Simulation summary

With rev-vdW-DF2, we obtain for Cu5Sb in No. 12 (remark: doubtful: it includes the strain energy of another functional's geometry) an energy of formation of 0.18 eV/atom.

Calculations on LuAgO2 in No. 194 with HSE06 yield an energy of formation of -2.35 eV/atom.

Calculations on MgCuGaSe3 in Cm with r2SCAN+SOC (remark: doubtful: it includes the strain energy of another functional's geometry) yield an energy of formation of -0.84 eV/atom.

With r2SCAN, we obtain for Sr6Ir3Zn2Cd in Cm an energy of formation of -0.30 eV/atom.

Calculations on Sr2CuPdAl6 in Amm2 with r2SCAN+SOC yield an energy of formation of -0.44 eV/atom.

Calculations on Ba2BiSbO5 in No. 4 with r2SCAN+D4 yield an energy of formation of -2.21 eV/atom.

Calculations on Ga4B2As3Sb3 in No. 156 with PBEsol+D3(BJ) yield an energy of formation of 0.22 eV/atom.

Calculations on Ge4SSe2Te in No. 123 with LDA (remark: doubtful: it includes the strain energy of another functional's geometry) yield an energy of formation of -0.18 eV/atom.

Calculations on Zr6Mn2FeRh3 in No. 65 with r2SCAN yield an energy of formation of -0.44 eV/atom.

With r2SCAN, we obtain for Na4HgSb2 in R-3m an energy of formation of -0.48 eV/atom.

Calculations on Nb3CoAl3Si2 in No. 189 with r2SCAN+rVV10 yield an energy of formation of -0.52 eV/atom.

With BEEF-vdW, we obtain for Ta2As in No. 189 an energy of formation of -0.23 eV/atom.

Calculations on In2Ge2Ga2Te5Se in No. 38 with PET-MAD-S 1.6 (machine-learned potential) yield an energy of formation of -0.22 eV/atom.

Calculations on BiYF6 in Fm-3m with GAM (remark: doubtful: it includes the strain energy of another functional's geometry) yield an energy of formation of -3.33 eV/atom.

With PET-OMat-S (machine-learned potential), we obtain for WSnS2Se2 in No. 164 (remark: doubtful: it includes the strain energy of another functional's geometry) an energy of formation of -0.28 eV/atom.

Calculations on KRbCl2F2 in No. 63 with PBEsol+D3 yield an energy of formation of -2.15 eV/atom.

Calculations on IrRh2Al3 in No. 123 with MS-PBEl yield an energy of formation of -1.12 eV/atom.

Calculations on ZnGa2GeN4 in No. 25 with PBEsol yield an energy of formation of -0.41 eV/atom.

Calculations on Y6PdPtAg4 in No. 139 with AM05 (remark: doubtful: it includes the strain energy of another functional's geometry) yield an energy of formation of -0.54 eV/atom.

With rVV10, we obtain for CoAsS4 in C2/m an energy of formation of -0.31 eV/atom.

Calculations on Ga2AlPN2 in P3m1 with r2SCAN yield an energy of formation of -0.51 eV/atom.

In the lab, PtAl2 (Fm-3m) shows a formation enthalpy of -252 kJ/mol (quoted from the de Boer and Pretorius compilations). With vdW-DF-C09, we obtain for fluorite-type platinum dialuminide an energy of formation of -0.85 eV/atom.

Calculations on MgAgZn2Se4 in No. 121 with HSE06 yield an energy of formation of -0.69 eV/atom.

With PET-OMAD-S (machine-learned potential), we obtain for Sr3Al in No. 123 an energy of formation of -0.05 eV/atom.